According to r2SCAN, hexagonal CrMoP₂ [P6₃/mmc] has a calculated bandgap of 0.00 eV. According to PBE0, triclinic CrZr₇P₁₆O₅₆ [P1̄] has a calculated bandgap of 3.15 eV. According to HSE06, Cu15Cd8TiSn8Te16S16 [P1] has a calculated bandgap of 0.57 eV. According to r2SCAN, monoclinic Al₂Sr₃As₄ [C2/c] has a calculated bandgap of 1.54 eV. According to HSE06, orthorhombic perovskite HfCdO₃ has a calculated bandgap of 4.05 eV. According to HSE06, Sc2CF2 [P-3m1] has a calculated bandgap of 1.85 eV. At the r2SCAN level, orthorhombic Cr₂BeO₄ [Pnma] shows a calculated bandgap of 2.62 eV. At the r2SCAN level, tetragonal Pd₅Tb₂Ge₂ [P4/mmm] (remark: 4f levels left out) shows a calculated bandgap of 0.00 eV. At the r2SCAN+rVV10 level, BaTe2O6 [Cmcm] shows a calculated bandgap of 2.55 eV. According to HSE06, monoclinic Ca₂LiGe₂ [C2/m] has a calculated bandgap of 0.00 eV. According to HSE06, B20 OsSi has a calculated bandgap of 1.13 eV. In the lab, it shows a band gap of 0.34 eV (cubic). At the r2SCAN level, monoclinic TaNdCa₂O₆ [Pc] (remark: 4f levels left out) shows a calculated bandgap of 4.84 eV. According to HSE06, cubic MgTe [F4̄3m] has a calculated bandgap of 3.32 eV. As measured, MgTe (F-43m) has a band gap of 3.5 eV (quoted in the Experimental column of Table 1). At the r2SCAN+rVV10 level, monoclinic NaYS₂O₈ [C2/m] shows a calculated bandgap of 5.77 eV. According to HSEsol, Al4SbAs3 [P-43m] has a calculated bandgap of 1.30 eV. According to HSE06, Sr3Ga2O6 [I4/mmm] has a calculated bandgap of 2.86 eV. According to HSE06, rhombohedral LaTlTe₂ [R3̄m] has a calculated bandgap of 1.35 eV. At the HSE06 level, monoclinic NbLi₂OF₅ [Cm] shows a calculated bandgap of 6.10 eV. At the HSE06 level, BaP2 [P21/c] shows a calculated bandgap of 1.14 eV. According to r2SCAN, tetragonal Mn₄ScP₂ [P4₂/mnm] has a calculated bandgap of 0.00 eV. At the r2SCANh level, orthorhombic Mo₇WSc₁₆O₄₈ [Fmmm] shows a calculated bandgap of 2.97 eV. According to r2SCAN, tetragonal Ga₄Cu₉Ba [I4/mcm] has a calculated bandgap of 0.00 eV. According to HSE06, orthorhombic As₂O₅ has a calculated bandgap of 3.76 eV. According to GW (G0W0 from r2SCAN), orthorhombic LiB₆C [Amm2] (start: r²SCAN) has a calculated bandgap of 2.46 eV. According to HSE06, tetragonal Cs₄OBr₂ [I4/mmm] has a calculated bandgap of 1.78 eV. At the r2SCAN level, orthorhombic Ga₃Fe₂Mn [Cmmm] shows a calculated bandgap of 0.00 eV. According to an optimally tuned hybrid with spin-orbit coupling, monoclinic Pb₄SCl₆ [Cm] has a calculated bandgap of 3.13 eV. In the lab, Pb4SCl6 (Pb4SeBr6 type, Imm2) shows an optical gap of 2.5 eV (reflection spectra). At the HSE06 level, orthorhombic BiAsSe₃ [Pnma] shows a calculated bandgap of 0.90 eV. At the HSE06 level, rhombohedral MnNiLa₂O₆ shows a calculated bandgap of 2.94 eV. As measured, MnNiLa2O6 (phase not stated) has a band gap of 1.08 eV (direct). According to DD-RSH-CAM with spin-orbit coupling, tetragonal GaInAg₂Te₄ [I4̄] has a calculated bandgap of 1.17 eV. Experiment gives AgGa0.5In0.5Te2 (alloy, I-42d) a band gap of 1.12 eV (film, 295 K, optical absorption edge). According to HSE06, pyroxene NiCaGe₂O₆ has a calculated bandgap of 4.41 eV. At the HSE06 level, monoclinic ZrCuAgTe₃ [C2/m] shows a calculated bandgap of 0.60 eV.